{"formula": "tetragonal LiTbCr2O8", "sg": "No. 118", "xc": "r2SCAN meta-GGA", "clamped-ion dielectric permittivity ε(∞)": 3.38, "wavenumber of the lowest optical phonon at the Γ point [cm⁻¹]": 74, "max. Gamma-point phonon frequency (incl. LO/TO splitting) [cm⁻¹]": 1033, "mean wavenumber of the polar vibrational modes [cm⁻¹]": 159}
{"formula": "trigonal BiAlWO6", "sg": "No. 149", "xc": "HSE06 hybrid DFT", "clamped-ion dielectric permittivity ε(∞)": 5.09, "wavenumber of the lowest optical phonon at the Γ point [cm⁻¹]": -114, "max. Gamma-point phonon frequency (incl. LO/TO splitting) [cm⁻¹]": 833}
{"formula": "rhombohedral Ca2MgWO6", "sg": "No. 146", "xc": "r2SCAN meta-GGA", "clamped-ion dielectric permittivity ε(∞)": 4.07, "wavenumber of the lowest optical phonon at the Γ point [cm⁻¹]": 67, "max. Gamma-point phonon frequency (incl. LO/TO splitting) [cm⁻¹]": 850, "mean wavenumber of the polar vibrational modes [cm⁻¹]": 106}
{"formula": "double perovskite K2NaGaF6", "xc": "r2SCAN meta-GGA", "clamped-ion dielectric permittivity ε(∞)": 2.00, "wavenumber of the lowest optical phonon at the Γ point [cm⁻¹]": 25, "max. Gamma-point phonon frequency (incl. LO/TO splitting) [cm⁻¹]": 560, "mean wavenumber of the polar vibrational modes [cm⁻¹]": 133}
{"formula": "orthorhombic NaAlS2", "sg": "No. 33", "xc": "r2SCAN meta-GGA", "clamped-ion dielectric permittivity ε(∞)": 3.78}
{"formula": "ScTaO4", "sg": "I41md", "xc": "r2SCAN meta-GGA", "clamped-ion dielectric permittivity ε(∞)": 4.78, "wavenumber of the lowest optical phonon at the Γ point [cm⁻¹]": 99, "max. Gamma-point phonon frequency (incl. LO/TO splitting) [cm⁻¹]": 846, "mean wavenumber of the polar vibrational modes [cm⁻¹]": 195}
{"formula": "BaThF6", "sg": "P-6m2", "xc": "r2SCAN meta-GGA", "clamped-ion dielectric permittivity ε(∞)": 2.62, "wavenumber of the lowest optical phonon at the Γ point [cm⁻¹]": 46, "max. Gamma-point phonon frequency (incl. LO/TO splitting) [cm⁻¹]": 510}
{"formula": "orthorhombic TlPSe2S", "sg": "No. 71", "xc": "r2SCAN meta-GGA", "clamped-ion dielectric permittivity ε(∞)": 6.31, "wavenumber of the lowest optical phonon at the Γ point [cm⁻¹]": 15, "max. Gamma-point phonon frequency (incl. LO/TO splitting) [cm⁻¹]": 518, "ν(Tl) for oscillation in unison with its own images [cm⁻¹]": 30}
{"formula": "tetragonal V2O5", "sg": "No. 115", "xc": "r2SCAN meta-GGA", "clamped-ion dielectric permittivity ε(∞)": 5.87, "frequency of the lowest-lying optical mode [cm⁻¹]": 31, "max. Gamma-point phonon frequency (incl. LO/TO splitting) [cm⁻¹]": 1053, "maximum principal refractive index n_max": 2.55, "largest principal value of Z*(V) [e]": 8.60, "measured": "V2O5 (Pmmn): electronic permittivity 4"}
{"formula": "tetragonal ordered Cd0.5Zn0.5S2C2N2", "sg": "No. 82", "xc": "r2SCAN meta-GGA", "clamped-ion dielectric permittivity ε(∞)": 3.18, "wavenumber of the lowest optical phonon at the Γ point [cm⁻¹]": 39, "max. Gamma-point phonon frequency (incl. LO/TO splitting) [cm⁻¹]": 2225}
{"formula": "orthorhombic HgTeO3", "sg": "No. 39", "xc": "r2SCAN meta-GGA", "clamped-ion dielectric permittivity ε(∞)": 5.77}
{"formula": "Ag3AsBr6", "sg": "R-3", "xc": "r2SCAN meta-GGA", "clamped-ion dielectric permittivity ε(∞)": 5.77, "wavenumber of the lowest optical phonon at the Γ point [cm⁻¹]": 24, "max. Gamma-point phonon frequency (incl. LO/TO splitting) [cm⁻¹]": 194, "mean wavenumber of the polar vibrational modes [cm⁻¹]": 63}
{"formula": "monoclinic Na2BiSbS4", "sg": "No. 10", "xc": "r2SCAN meta-GGA", "clamped-ion dielectric permittivity ε(∞)": 8.16, "wavenumber of the lowest optical phonon at the Γ point [cm⁻¹]": -63, "max. Gamma-point phonon frequency (incl. LO/TO splitting) [cm⁻¹]": 281}
{"formula": "sulvanite-type Cu3TaSe4", "sg": "P-43m", "xc": "r2SCAN meta-GGA", "clamped-ion dielectric permittivity ε(∞)": 6.58, "wavenumber of the lowest optical phonon at the Γ point [cm⁻¹]": 75, "max. Gamma-point phonon frequency (incl. LO/TO splitting) [cm⁻¹]": 284, "Pekar factor 1/ε∞ − 1/ε_0": 0.0057}
{"formula": "monoclinic KGe2SbTe4", "sg": "No. 12", "xc": "r2SCAN meta-GGA", "clamped-ion dielectric permittivity ε(∞)": 21.75}
{"formula": "PbGeS3", "sg": "Cc", "xc": "r2SCAN meta-GGA", "clamped-ion dielectric permittivity ε(∞)": 6.21}
{"formula": "orthorhombic K2PdSb2", "sg": "No. 63", "xc": "r2SCAN meta-GGA", "clamped-ion dielectric permittivity ε(∞)": 9.84}
{"formula": "tetragonal CsBF4", "sg": "No. 141", "xc": "r2SCAN meta-GGA", "clamped-ion dielectric permittivity ε(∞)": 1.93, "frequency of the lowest-lying optical mode [cm⁻¹]": 30, "max. Gamma-point phonon frequency (incl. LO/TO splitting) [cm⁻¹]": 1138, "wavenumber span over which the real part of the dielectric function ε1 is negative, within 770 to 1250 cm⁻¹ [cm⁻¹]": 58}
{"formula": "monoclinic SbI3", "sg": "No. 12", "xc": "r2SCAN meta-GGA", "clamped-ion dielectric permittivity ε(∞)": 6.55, "measured": "SbI3 (R-3): electronic permittivity 4.4 (along c)"}
{"formula": "orthorhombic PbLuCuS3", "sg": "No. 63", "xc": "r2SCAN meta-GGA", "clamped-ion dielectric permittivity ε(∞)": 8.92, "wavenumber of the lowest optical phonon at the Γ point [cm⁻¹]": 5, "max. Gamma-point phonon frequency (incl. LO/TO splitting) [cm⁻¹]": 302}
{"formula": "W(BO3)2", "sg": "P-3", "xc": "r2SCAN meta-GGA", "clamped-ion dielectric permittivity ε(∞)": 4.05}
{"formula": "rhombohedral TlYS2", "sg": "No. 166", "xc": "r2SCAN meta-GGA", "clamped-ion dielectric permittivity ε(∞)": 6.49, "frequency of the lowest-lying optical mode [cm⁻¹]": 47, "frequency of the highest phonon mode [cm⁻¹]": 309}
{"formula": "orthorhombic Ca3GeBr2", "sg": "No. 71", "xc": "r2SCAN meta-GGA", "clamped-ion dielectric permittivity ε(∞)": 7.72}
{"formula": "trigonal PbF2", "sg": "No. 164", "xc": "r2SCAN meta-GGA", "clamped-ion dielectric permittivity ε(∞)": 3.44, "measured": "PbF2 (phase not stated): electronic permittivity 3.08"}